First-principles data

| Formula | Symmetry | Case | Functional | Result | experimental value |
|---|---|---|---|---|---|
| Sn2S3Se | C2/m | As substituting for S (site 2 of 3), 8.33% As | PBE+D3(BJ) | lattice constant a 24.55 Å; lattice constant b 3.730 Å; lattice constant c 6.370 Å; mean distance from the doped site to its 3 nearest neighbours 2.733 Å; change in volume per atom 0.504 % | - |
| GaScAl2O6 | R3 | - | PBE | lattice constant a 5.032 Å; lattice constant c 13.50 Å | - |
| Al4CO4 | Cmc2_1 | - | PBEsol | lattice constant a 5.762 Å; lattice constant b 8.551 Å; lattice constant c 9.122 Å; density 2.718 g/cm³; mean distance to the nearest neighbour 1.806 Å; mean distance from Al to its 4 nearest neighbours 1.843 Å | a = 5.76, b = 8.537, c = 9.121 Å (diffraction, on the paper's own axes) |
| AgIn5Se8 | P-42m | - | PBEsol | lattice constant a 5.785 Å; lattice constant c 11.66 Å | a = 5.773, c = 11.584 Å (tetragonal P-42m, single crystal, 293 K, single-crystal XRD) |
| AsGaILi | R3m | - | PBE | lattice constant a 4.148 Å; lattice constant c 22.48 Å; density 4.141 g/cm³; mean distance to the nearest neighbour 2.579 Å; shortest distance between two atoms 2.499 Å | - |
| AlInP2 | P3m1 | Si at the Al position (Si_Al), 1/9 substitution | PBE | lattice constant a 4.042 Å; lattice constant c 6.645 Å; mean distance from the doped site to its 4 nearest neighbours 2.365 Å; change in volume per atom -0.139 % | - |
| BaPbAlTaO6 | I-4m2 | - | PBEsol | lattice constant a 5.575 Å; lattice constant c 7.883 Å | - |
| MgCu2ZrC2 | P4/mmm | N substituting for C, 12.5% N | PBE | lattice constant a 4.610 Å; lattice constant c 3.774 Å; mean distance from the doped site to its 2 nearest neighbours 1.901 Å; change in volume per atom -0.772 % | - |
| O4SiTi | P2 | - | PBEsol | lattice constant a 5.824 Å; lattice constant b 5.333 Å; lattice constant c 9.238 Å; density 2.430 g/cm³; mean distance to the nearest neighbour 1.676 Å; β of the conventional cell 90.08 ° | - |
| RhRu5 | Pmm2 | - | PBE | lattice constant a 2.722 Å; lattice constant b 12.89 Å; lattice constant c 4.719 Å | - |
| GaInO3 | R-3 | - | PBE | lattice constant a 5.298 Å; lattice constant c 14.30 Å | - |
| Cd2SeTe | Pmn2_1 | - | r²SCAN | lattice constant a 4.487 Å; lattice constant b 7.773 Å; lattice constant c 7.331 Å | - |
| HfSn3Se8 | R-3m | P substituting for Se (next to 3 Sn), 1 in 16 | PBEsol | lattice constant a 7.608 Å; lattice constant c 18.50 Å; mean distance from the doped site to its 3 nearest neighbours 2.583 Å; change in volume per atom -1.191 % | - |
| Cu2O6WZr | R-3 | - | PBEsol | lattice constant a 5.190 Å; lattice constant c 14.33 Å; density 7.424 g/cm³; mean distance to the nearest neighbour 1.960 Å; shortest distance between two atoms 1.941 Å | - |
| TiMoSi4 | P2/c | - | r²SCAN | lattice constant a 5.923 Å; lattice constant b 4.662 Å; lattice constant c 5.938 Å | - |
| C3Hf4N | Pm-3m | - | r²SCAN | lattice constant a 4.603 Å | - |